PrB2C2 (P4/mbm)
functional: r2SCAN
cell volume per atom: 11.3 Å³ per atom
measured: volume 11.07 Å³/atom (diffraction)

Nb3NaO5F6 (P6322)
functional: r²SCANh
formation enthalpy: -3.15 eV per atom

TlFeO3 (Pnma), (121) surface
functional: r²SCAN+U
VBM depth below vacuum: 6.44 eV

GaBa3N3 (P21/c)
functional: HSEsol
calculated bandgap energy: 2.35 eV

WTi (C2/m)
functional: r2SCAN
total magnetic moment per atom: 0.00 μB per atom

PbSi (F-43m)
functional: r2SCAN
theoretical density: 6.53 g/cm^3
energy above the lowest-energy combination of other phases: 411 meV atom⁻¹
cohesive energy: 3.33 eV per atom
DOS at the Fermi level: 0.055 per eV per atom

VGaO4 (P2/c)
functional: r²SCAN, of the electrons alone, at long wavelengths
birefringence Δn: 0.050
refractive index n: 1.824

CaPb3Te4 (Pm-3m)
functional: r²SCAN+rVV10
bulk modulus: 44 GPa